1. Al3Nb3N8 (space group P-6), at 15 GPa: HSE06@PBE theoretical electronic band gap 1.88 eV
2. Al2ScInN4 (space group P2/m), +0.8% uniaxial strain along [001]: DFT-PBEsol theoretical electronic band gap 1.84 eV
3. WRu3O8 (space group Pmmm, orthorhombic), -0.5% (001) biaxial strain: DFT-r2SCAN theoretical electronic band gap 0.00 eV
4. Ta4WTiC6 (space group C2/m, monoclinic), +2.4% (100) biaxial strain: LDA (VWN) theoretical electronic band gap 0.00 eV
5. Al3PAs2 (space group I-4m2, tetragonal): GW (G₀W₀@PBE) theoretical electronic band gap 2.10 eV
6. 2H-AlP: DFT-r2SCAN theoretical electronic band gap 2.31 eV; vs lab value: AlP (F-43m): band gap 2.45 eV (300 K)
7. Co4NiSi10 (space group I4/mmm, tetragonal), -3% (110) biaxial strain: DFT-PBEsol theoretical electronic band gap 0.00 eV
8. cubic GaP: GW (G₀W₀@PBE) theoretical electronic band gap 2.11 eV; vs lab value: band gap 2.35 eV (zincblende, 0 K)
9. ordered W0.5Mo0.5O3, sheet: DFT-PBE theoretical electronic band gap 0.00 eV
10. Ta2VNbO10 (space group Amm2, orthorhombic), at 20 gigapascals: DFT-PBE theoretical electronic band gap 1.77 eV
11. aphthitalite (K3NaS2O8), at 10 gigapascals: DFT-PBE theoretical electronic band gap 6.74 eV
12. Ge2Sn (space group Imm2, orthorhombic): DFT-PBE theoretical electronic band gap 0.00 eV
13. PtTe2 (space group P-3m1), on the lattice of VTe2: DFT (LDA) theoretical electronic band gap 0.00 eV; vs lab value: PtTe2 (1T monolayer, P-3m1): band gap 0.51 eV (monolayer, film, scanning tunneling spectroscopy)
14. Bi2S3, sheet: DFT-PBE theoretical electronic band gap 1.11 eV
15. SnHfSi2O8 (space group Cmmm, orthorhombic): DFT-PBE theoretical electronic band gap 2.56 eV
16. ZnSn2GeO4 (space group Cm, monoclinic): rev-vdW-DF2 theoretical electronic band gap 1.15 eV
17. CaBe2As2 (space group P-3m1, trigonal), +1% strain applied along the [0001] axis: GLLB-SC theoretical electronic band gap 1.46 eV
18. RuFe5Pt2 (space group Cmmm, orthorhombic), +2.25% shear, axes [100] and [010]: DFT-r2SCAN theoretical electronic band gap 0.00 eV
19. In2GeSiO7 (space group Cm, monoclinic): r²SCAN+rVV10 theoretical electronic band gap 3.12 eV
20. HfGeSi4N8 (space group Pm, monoclinic): DFT-HSE06 theoretical electronic band gap 4.18 eV
21. wurtzite InP (space group P63mc, hexagonal): GW (G₀W₀@LDA) theoretical electronic band gap 1.31 eV; vs lab value: InP (P63mc): band gap 1.42 eV (nanostructure, 300 K, photoluminescence)
22. Ba2CaTi3O9 (space group Cmmm, orthorhombic): DFT-r2SCAN theoretical electronic band gap 2.20 eV
23. ZnO (space group F-43m, cubic): GW (G₀W₀@PBE) theoretical electronic band gap 1.73 eV; vs lab value: band gap 3.27 eV (zinc blende)
24. InGaO3 (space group R3c): DFT-PBEsol theoretical electronic band gap 1.40 eV; vs lab value: InGaO3 (β-Ga2O3 type, C2/m): band gap 3.3 eV (approximate)
25. In4P2AsSb (space group P-4m2), +1.5% biaxial strain in the (001) plane: DFT-HSE06 theoretical electronic band gap 0.41 eV
26. α-Si3N4 (space group P31c), -1.6% biaxial strain in the (10-10) plane: HSE06@PBE theoretical electronic band gap 5.93 eV; vs lab value: unstrained Si3N4 (P31c): optical gap 5.6 eV (powder, diffuse reflectance edge)
27. ordered Sn0.25Ge0.75Te (space group C2/m, monoclinic): HSE06@PBE theoretical electronic band gap 0.31 eV
28. SrCaSn (space group Pnma, orthorhombic): r²SCAN+D3(BJ) theoretical electronic band gap 0.58 eV
29. In2Ga2P2SbAs (space group P1): rev-vdW-DF2 theoretical electronic band gap 0.00 eV
30. LuScSi2O7 (space group C2, monoclinic): DFT-HSE06 theoretical electronic band gap 6.60 eV
31. Li2Mg2CS (space group P4mm, tetragonal): DFT-PBEsol theoretical electronic band gap 1.17 eV
32. Ba3Y2S6 (space group I4/mmm, tetragonal): DFT-PBEsol theoretical electronic band gap 1.54 eV